With DFT (r2SCAN), we obtain for CsLiSO3·2H2O [Cm] a mass density of 2.79 g cm⁻³, a decomposition energy ΔEd (compound minus competing phases) of 45 meV/atom and a cohesive energy per atom of 3.87 eV per atom.
Calculations on CsIF [I4/mmm] with DFT (r2SCAN) yield a high-frequency dielectric constant ε∞ (r2SCAN) of 2.98.
With DFT (r2SCAN), we obtain for Hf3Ni4Bi4 [P-43m] a formation energy from the elements of -0.3 eV per atom.
With hybrid DFT (HSE06), we obtain for TiSnO3 [R-3] a calculated minimum vertical gap between the valence and conduction bands of 2.99 eV, a calculated SOC-corrected band gap of 2.51 eV, a mass density of 4.17 g cm⁻³ and a decomposition energy ΔEd (compound minus competing phases) of 7 meV/atom. As measured, it has a band gap of 1.82 eV (powder, diffuse reflectance).
Calculations on Ti4O7 [C2/m] with r2SCAN+rVV10 yield a volume of 11 Å³/atom. Experiment gives Ti4O7 (P-1) a volume of 10.56 Å³/atom (diffraction).
Calculations on ScIrC [P2_13] with DFT (r2SCAN) yield a total magnetic moment per atom of 0.0 μ_B/atom.
With DFT (PBEsol), we obtain for Ca3CuCd5 [P-3m1] a volume of 23 Å³/atom.
With r2SCAN+rVV10, we obtain for GaAsCl [P-3m1] a formation energy from the elements of -0.7 eV per atom.
With hybrid DFT (HSE06), we obtain for octalithium stannate (Li8SnO6) [R-3] a calculated minimum vertical gap between the valence and conduction bands of 6.03 eV, a mass density of 3.46 g cm⁻³ and a decomposition energy ΔEd (compound minus competing phases) of -18 meV/atom.
With DFT (r2SCAN), we obtain for NaLiAu [Pnma] a photon-energy span of the optically clear window above the lowest-lying plasmon mode of 0.00 eV, a width of the spectral range with hyperbolic behavior of 0.00 eV, a metric chroma (C*) of 20, a L* colour parameter of 89, a color coordinate a* of -7 and a colour coordinate b* of 19.
With rev-vdW-DF2, we obtain for AcSbTe [P4/nmm] a formation energy from the elements of -1.3 eV per atom.
Calculations on Zr3O4F4 [P-43m] with DFT (r2SCAN) yield a formation energy from the elements of -3.8 eV per atom.